Computed values

* Cd$_3$BeSe$_4$ (#121): HSE calculated least direct gap 2.07 eV
* SnAsN$_3$ (#4): HSE calculated least direct gap 3.10 eV, density 5.13 g/cm³, energy above competing phases 575 meV/atom
* SrInIO$_6$ (#163): HSE calculated least direct gap 4.31 eV
* MgGeO$_3$ (#61): HSE calculated least direct gap 5.03 eV, density 4.25 g/cm³, energy above competing phases -14 meV/atom [observed: optical gap = 5.68 eV (polycrystal, 295 K, diffuse reflectance); MgGeO3 (ilmenite, R-3): density = 4.97 g/cm³]
* Sc$_{11}$Nb$_3$O$_{24}$ (#1): HSE calculated least direct gap 4.84 eV, calculated band gap with spin-orbit coupling 4.79 eV
* RbNb$_2$PSe$_{10}$ (#7): HSEsol calculated least direct gap 1.81 eV, calculated band gap with spin-orbit coupling 1.75 eV, density 4.77 g/cm³, energy above competing phases -9 meV/atom
* β-CaCr$_2$O$_4$: r²SCAN calculated least direct gap 2.78 eV
* double perovskite Ca$_2$AlTaO$_6$: r2SCANh calculated least direct gap 5.76 eV, calculated band gap with spin-orbit coupling 5.59 eV, density 5.80 g/cm³, energy above competing phases -30 meV/atom
* PbIn$_2$O$_5$ (#62): HSE calculated least direct gap 1.56 eV
* BaCdGa$_4$O$_8$ (#162): r2SCANh calculated least direct gap 3.68 eV, calculated band gap with spin-orbit coupling 3.62 eV, density 5.85 g/cm³, energy above competing phases 20 meV/atom
* Mg$_2$Ti$_3$O$_8$ (#159): r2SCAN+rVV10 calculated least direct gap 3.41 eV
* monoclinic ScOF (#14): HSE calculated least direct gap 6.59 eV, density 3.86 g/cm³, energy above competing phases -11 meV/atom